DFT results

Al4SbN3 (space group Cm) by MACE-MPA-0 (machine-learned potential) => atomic volume 15.4 Å³ per atom
Co2GeSi (space group P21), +1.5% uniaxial strain along [100] by PBEsol => atomic volume 11.3 Å³ per atom
ordered ReS₀.₇₅Se₀.₇₅Te₀.₅ (space group P3m1) by rev-vdW-DF2 => atomic volume 20.4 Å³ per atom
MnFe2Si (space group Fm-3m), +2% uniaxial strain along [111] by PET-OMat-S (machine-learned potential) => atomic volume 11.0 Å³ per atom [lab value: unstrained MnFe2Si (Fm-3m): volume 10.92 Å³/atom (diffraction)]
zinc-blende aluminum phosphide, +1.5% biaxial strain in the (001) plane by PBE => atomic volume 21.2 Å³ per atom
Ge₆SSe₂Te₃ (space group C2/m) by PET-OMat-S (machine-learned potential) => atomic volume 24.5 Å³ per atom
BaBrCu₂P (space group I4mm) by PET-OMat-S+D3(BJ) (machine-learned potential) => atomic volume 22.6 Å³ per atom
TiNb₂N₃ (titanium niobium nitride) (space group C2/m), Immm order by PET-MAD-S 1.6 (machine-learned potential) => atomic volume 10.3 Å³ per atom